crystal, space group, case, theory, result, lab value
ZrPdSb, Pnma, -, DFT-r2SCAN, formation energy -0.80 eV/atom, -
Ba₄GeP₄ (110), P-43n, -, r²SCAN+rVV10, surface energy 0.95 J/m2, -
K₂MgNiF₆, Fm-3m, -, r²SCAN+U, magnetic moment 0.00 μB/atom, -
Ag2CdSiS4, Pmn21, interstitial Li, "the study of a defect (r²SCAN, against HSE06's band edges)", "defect's formation energy in mid-gap, under the growth that favours it 1.15 eV; interstitial's formation energy in mid-gap, from its element -1.11 eV", -
Sc4AsTe3, Cmmm, -, DFT-r2SCAN, shear modulus 41 GPa; Young's modulus 104 GPa, -
YMgNi4, F-43m, (211) surface, DFT-r2SCAN, surface energy 1.89 J/m2, -
CuHgTe2, I-42d, -, r²SCAN+rVV10, volume 29.0 Å³/atom, -
LiBiSiO₄ (101), Pnma, -, DFT-r2SCAN, surface energy 0.70 J/m2, -
MgGeF6, R-3, -, DFT-r2SCAN, bulk modulus 31 GPa, -
Y₂ScN₃, C2/c, -, DFT-HSE06, formation energy -1.84 eV/atom, -
ScRhAl₅, P4/mmm, F at an interstitial site (Fᵢ), DFT-r2SCAN, binding energy of one added F atom 2.53 eV; volume that one added F atom takes up 10.0 Å³; change of the cell's net moment with one F atom added 0.00 μB, -
Ni₂GaS₃, Cc, -, DFT-r2SCAN, shear modulus 30 GPa; Young's modulus 80 GPa, -
Ta₃AlC, Cmcm, -, revTPSS, density 13.22 g/cm³; states at Fermi level 0.38 per eV per atom, -
Cs₂CaI₄, I4/mmm, -, DFT-HSE06, calculated band gap 4.79 eV, -
CsCl-type ScCo, -, -, DFT-r2SCAN, "spin polarisation of the current, negative for the minority spin 0.00 %; lowest plasma frequency of any direction 3.52 eV; highest plasma frequency of any direction 3.52 eV; resistivity times mean free path 20.7 10⁻¹⁶ Ω m²; resistivity times mean free path, along the best axis 20.7 10⁻¹⁶ Ω m²; resistivity times mean free path, along the worst axis 20.7 10⁻¹⁶ Ω m²", -
MnAl₅ (11-20), P-62m, -, DFT-r2SCAN, surface energy 1.08 J/m2, -
SrBi2O6, P-31m, -, "r²SCAN, at 300 K with vibrations", volume at 300 K with vibrations by r2SCAN 16.18 Å³ per atom, volume 15.77 Å³/atom (diffraction)
ScZnIn, P6₃mc, -, DFT-r2SCAN, formation energy -0.48 eV/atom, -
Sr₁₁MgV₂₄O₇₂, Pm, -, DFT-r2SCAN, density 4.18 g/cm³; energy above competing phases 12 meV/atom; cohesive energy 5.93 eV/atom, -
Na₂SnO₃, C2/c, -, DFT-HSE06, magnetic moment 0.00 μB/atom, -
ZrVIr, Amm2, -, DFT-r2SCAN, volume 16.6 Å³/atom, -
wurtzite-stannite Cu₂MgSiS₄ (010), -, -, DFT-r2SCAN, surface energy 0.27 J/m2, -
Zn₃Mo₂O₉, P2₁/m, -, DFT-r2SCAN, bulk modulus 51 GPa, -
Ag₁₆CuBe₇Ge₈S₃₂, I-4, -, DFT-r2SCAN, density 4.51 g/cm³; energy above competing phases 6 meV/atom; cohesive energy 3.66 eV/atom, -
CrB-type LaGa, -, -, r²SCAN+rVV10, formation energy -0.69 eV/atom, -
Li₂GeVO₅, P4/nmm, -, r²SCAN+U, bulk modulus 104 GPa, -
pyrite-type CdSe₂, -, "neutral Se vacancy (V(Se)), under selenium-rich conditions", r²SCAN+rVV10, formation energy 0.92 eV, -
SrZrGeO₅ (100), C2/c, -, DFT-r2SCAN, surface energy 0.74 J/m2, -
Li₂SrI₄, Cmmm, -, r²SCAN+rVV10, shear modulus 10 GPa; Young's modulus 24 GPa, -
Sb3Te4, R-3m, no spin, r²SCAN+rVV10, calculated band gap 0.00 eV, -
KPd5As3, Cmcm, -, DFT-r2SCAN, volume 18.8 Å³/atom, -
SrPdIn₂, Cmcm, -, DFT-r2SCAN, formation energy -0.70 eV/atom, -